r2SCAN meta-GGA run on Li2GeSe3 (No. 36) finished: lattice thermal conductivity along the most conductive direction at 300 K (BTE, r2SCAN) = 3.31 W/(m·K)
r²SCAN+rVV10 run on IrSbSe4 (No. 12) finished: lattice thermal conductivity along the most conductive direction at 300 K (BTE, r2SCAN) = 25.80 W/(m·K)
r2SCAN meta-GGA run on ZnGa4As4S (No. 160) finished: lattice thermal conductivity along the most conductive direction at 300 K (BTE, r2SCAN) = 22.29 W/(m·K)
r²SCAN+rVV10 run on Mg2TeSe (No. 160) finished: lattice thermal conductivity along the most conductive direction at 300 K (BTE, r2SCAN) = 13.10 W/(m·K)
r2SCAN meta-GGA run on FeSi-type RuSi (P213) finished: lattice thermal conductivity along the most conductive direction at 300 K (BTE, r2SCAN) = 16.02 W/(m·K), lattice thermal conductivity enhancement on isotopic purification at 300 K (r2SCAN) = 4.2 %
r²SCAN+rVV10 run on CaSn4Te5 (No. 166), temperature: 300 finished: lattice thermal conductivity along the most conductive direction at 300 K (BTE, r2SCAN) = 1.12 W/(m·K), mean κ_lat at 300 K with no phonon–isotope scattering (r2SCAN phonon BTE) = 1.07 W/(m·K), proportion of heat-carrying phonon scattering due to four-phonon interactions in an r2SCAN BTE calculation at 300 K = 24.4 %, thermal-conductivity-weighted median phonon mean free path at 300 K from r2SCAN BTE calculations = 3.4 nm, r2SCAN phonon thermal conductivity in the a direction at 300 K from Boltzmann transport theory = 1.12 W/(m·K), r2SCAN lattice thermal conductivity κ_L in the b direction at 300 K from the phonon Boltzmann equation = 1.12 W/(m·K)
r²SCAN+rVV10 run on ZnSnAsP (No. 9), temperature: 300 finished: lattice thermal conductivity along the most conductive direction at 300 K (BTE, r2SCAN) = 25.02 W/(m·K), mean κ_lat at 300 K with no phonon–isotope scattering (r2SCAN phonon BTE) = 23.76 W/(m·K), 4-phonon to total scattering rate ratio τ_4ph⁻¹/τ_tot⁻¹ for heat-carrying modes at 300 K (r2SCAN with dispersion correction) = 10.1 %, thermal-conductivity-weighted median phonon mean free path at 300 K from r2SCAN BTE calculations = 557.6 nm, r2SCAN phonon thermal conductivity in the a direction at 300 K from Boltzmann transport theory = 22.64 W/(m·K), r2SCAN lattice thermal conductivity κ_L in the b direction at 300 K from the phonon Boltzmann equation = 21.25 W/(m·K) [observed: ZnSnAsP (alloy, I-42d): thermal conductivity 2.3 W/(m K) (300 K, flash thermal diffusivity)]
r2SCAN meta-GGA run on CdBe4Te5 (No. 119) finished: lattice thermal conductivity along the most conductive direction at 300 K (BTE, r2SCAN) = 13.88 W/(m·K)
r2SCAN meta-GGA run on zinc-blende BP (F-43m) finished: lattice thermal conductivity along the most conductive direction at 300 K (BTE, r2SCAN) = 470.27 W/(m·K), lattice thermal conductivity enhancement on isotopic purification at 300 K (r2SCAN) = 11.4 %
r2SCAN meta-GGA run on chalcopyrite BeSiAs2 finished: lattice thermal conductivity along the most conductive direction at 300 K (BTE, r2SCAN) = 124.66 W/(m·K)
r2SCAN meta-GGA run on MgCdO2 (No. 33), temperature: 300 finished: lattice thermal conductivity along the most conductive direction at 300 K (BTE, r2SCAN) = 12.38 W/(m·K), mean κ_lat at 300 K with no phonon–isotope scattering (r2SCAN phonon BTE) = 11.46 W/(m·K), proportion of heat-carrying phonon scattering due to four-phonon interactions in an r2SCAN BTE calculation at 300 K = 9.5 %, thermal-conductivity-weighted median phonon mean free path at 300 K from r2SCAN BTE calculations = 97.6 nm, r2SCAN phonon thermal conductivity in the a direction at 300 K from Boltzmann transport theory = 10.24 W/(m·K), r2SCAN lattice thermal conductivity κ_L in the b direction at 300 K from the phonon Boltzmann equation = 10.27 W/(m·K)
r2SCAN meta-GGA run on CuZn3InS5 (No. 1) finished: lattice thermal conductivity along the most conductive direction at 300 K (BTE, r2SCAN) = 12.93 W/(m·K)
r2SCAN meta-GGA run on KGaSb4 (No. 62) finished: lattice thermal conductivity along the most conductive direction at 300 K (BTE, r2SCAN) = 2.95 W/(m·K)
r2SCAN meta-GGA run on Zn2VIO7 (No. 7) finished: lattice thermal conductivity along the most conductive direction at 300 K (BTE, r2SCAN) = 1.97 W/(m·K)
r2SCAN meta-GGA run on Ca2Si3O8 (No. 12) finished: lattice thermal conductivity along the most conductive direction at 300 K (BTE, r2SCAN) = 6.41 W/(m·K)
r2SCAN meta-GGA run on 2H-silver aluminate finished: lattice thermal conductivity along the most conductive direction at 300 K (BTE, r2SCAN) = 44.91 W/(m·K), r2SCAN lattice thermal conductivity for 50 nm grains normalized to the bulk value at 300 K = 50.2 %
r2SCAN meta-GGA run on Sr2ZnS3 (No. 62) finished: lattice thermal conductivity along the most conductive direction at 300 K (BTE, r2SCAN) = 3.01 W/(m·K)
r2SCAN meta-GGA run on Ba2Ge2Te5 (No. 33) finished: lattice thermal conductivity along the most conductive direction at 300 K (BTE, r2SCAN) = 0.69 W/(m·K)
r2SCAN meta-GGA run on strontium azide (Sr(N3)2) (No. 70) finished: lattice thermal conductivity along the most conductive direction at 300 K (BTE, r2SCAN) = 1.88 W/(m·K)
r²SCAN+rVV10 run on MgCd3S4 (P-43m) finished: lattice thermal conductivity along the most conductive direction at 300 K (BTE, r2SCAN) = 7.79 W/(m·K)
r²SCAN+rVV10 run on zinc-blende beryllium telluride, temperature: 300 finished: lattice thermal conductivity along the most conductive direction at 300 K (BTE, r2SCAN) = 83.50 W/(m·K), mean κ_lat at 300 K with no phonon–isotope scattering (r2SCAN phonon BTE) = 169.25 W/(m·K), proportion of heat-carrying phonon scattering due to four-phonon interactions in an r2SCAN BTE calculation at 300 K = 10.6 %, thermal-conductivity-weighted median phonon mean free path at 300 K from r2SCAN BTE calculations = 176.9 nm, r2SCAN phonon thermal conductivity in the a direction at 300 K from Boltzmann transport theory = 83.50 W/(m·K), r2SCAN lattice thermal conductivity κ_L in the b direction at 300 K from the phonon Boltzmann equation = 83.50 W/(m·K)
r2SCAN meta-GGA run on Cu2CdSnTe2Se2 (No. 5), temperature: 300 (remark: without scattering by electrons) finished: lattice thermal conductivity along the most conductive direction at 300 K (BTE, r2SCAN) = 4.19 W/(m·K), mean κ_lat at 300 K with no phonon–isotope scattering (r2SCAN phonon BTE) = 4.10 W/(m·K), r2SCAN phonon thermal conductivity in the a direction at 300 K from Boltzmann transport theory = 3.88 W/(m·K), r2SCAN lattice thermal conductivity κ_L in the b direction at 300 K from the phonon Boltzmann equation = 4.19 W/(m·K), c-axis κ_lat at 300 K from first-principles Boltzmann transport (r²SCAN) = 4.19 W/(m·K)
r2SCAN meta-GGA run on AlGeO3 (P-31m) finished: lattice thermal conductivity along the most conductive direction at 300 K (BTE, r2SCAN) = 50.64 W/(m·K)
r²SCAN+rVV10 run on CuIn2PSe2 (No. 119) finished: lattice thermal conductivity along the most conductive direction at 300 K (BTE, r2SCAN) = 10.35 W/(m·K), isotope effect P = κ_pure/κ_nat − 1 on the lattice thermal conductivity at 300 K in vdW-corrected r2SCAN = 0.59 %